Calculations on In$_{3}$AlSb$_{2}$As$_{2}$ (space group C2, no. 5) with PET-OMAD-S (machine-learned potential) yield a volume of 30 Å³ per atom.
With PET-OMAD-S (machine-learned potential), we obtain for SnZrGe$_{2}$ (space group P3m1, no. 156) a volume of 22 Å³ per atom.
With PET-OMat-S (machine-learned potential), we obtain for ScRuLa2O6 (space group P4/mmm) (at 3 GPa) a volume of 13 Å³ per atom.
Calculations on TaGe (space group F-43m, no. 216) with MACE-MPA-0 (machine-learned potential) yield a volume of 24 Å³ per atom.
With PBE+U, we obtain for Gd4Fe3B6 (space group R-3m) a volume of 14 Å³ per atom.
Calculations on Ag3Zn (space group Pm-3m) with GGA-PBEsol yield a volume of 16 Å³ per atom.
With PET-MAD-S 1.6+D3(BJ) (machine-learned potential), we obtain for ordered MoSe$_{1.5}$Te$_{0.5}$ (space group P3m1, no. 156) (uniaxially strained by +0.75% along [0001]) a volume of 22 Å³ per atom.
With GGA-PBE, we obtain for InTaSe4 (space group Cmmm) a volume of 27 Å³ per atom.
With GGA-PBE, we obtain for ordered Sn$_{0.5}$Si$_{0.5}$O$_{2}$ (space group P2$_{1}$, no. 4) (uniaxially strained by -1.5% along [001]) a volume of 18 Å³ per atom.
With MACE-MPA-0+D3(BJ) (machine-learned potential), we obtain for MgCdZn$_{2}$O$_{4}$ (space group R3m, no. 160) a volume of 13 Å³ per atom.
With PET-MAD-S 1.6 (machine-learned potential), we obtain for ordered Cd$_{0.1}$Zn$_{0.9}$ (space group Amm2, no. 38) (under 7.5 GPa pressure) a volume of 14 Å³ per atom.
Calculations on antifluorite Li$_{2}$Te (space group Fm-3m, no. 225) with MS2 yield a volume of 23 Å³ per atom. When it is measured, the volume is 22.93 Å³/atom (diffraction).
With revPBE, we obtain for Al$_{2}$NP (space group R3m, no. 160) ((0001) biaxial strain, ε = -1.5%) a volume of 15 Å³ per atom.
Calculations on W4S5Se3 (space group Pm) (Pm order with 25% unlike pairs) with PBE+D3(BJ) yield a volume of 18 Å³ per atom.
With PBE+D3(BJ), we obtain for SnSSe (space group P2/m) (+1% uniaxial strain along [001]) a volume of 24 Å³ per atom.
With PET-OMat-S (machine-learned potential), we obtain for Li$_{4}$SiGeO$_{6}$ (space group Cm, no. 8) (uniaxially strained by -2.4% along [001]) a volume of 10 Å³ per atom.
With EAM (force field), we obtain for Ag$_{3}$Cu$_{3}$Al$_{2}$ (space group R-3m, no. 166) ((0001) biaxial strain, ε = -2.4%) a volume of 15 Å³ per atom.
With PET-OMat-S (machine-learned potential), we obtain for Cd2Ta3 (space group P4/mbm) a volume of 19 Å³ per atom.
With SevenNet-l3i5 (machine-learned potential), we obtain for BC$_{2}$O (space group Pmm2, no. 25) a volume of 10 Å³ per atom.
With GGA-PBE, we obtain for NiSb (space group F-43m) a volume of 23 Å³ per atom. Experiment gives NiSb (P63/mmc) a volume of 17.28 Å³/atom (diffraction).
With PET-MAD-S 1.6+D3(BJ) (machine-learned potential), we obtain for rock-salt BaS (space group Fm-3m) a volume of 33 Å³ per atom. Experimentally, it has a volume of 32.58 Å³/atom (diffraction).
Calculations on Co$_{2}$NiCu (space group R3m, no. 160) with MACE-MPA-0 (machine-learned potential) yield a volume of 11 Å³ per atom.
Calculations on Pt2Si (space group P-62m) (-1.5% biaxial strain in the (0001) plane) with r2SCAN+SOC yield a volume of 14 Å³ per atom. In the lab, unstrained Pt2Si (I4/mmm) shows a volume of 15.49 Å³/atom (diffraction).
Calculations on GaB$_{5}$N$_{4}$P$_{2}$ (space group Amm2, no. 38) with PET-MAD-S 1.6+D3(BJ) (machine-learned potential) yield a volume of 12 Å³ per atom.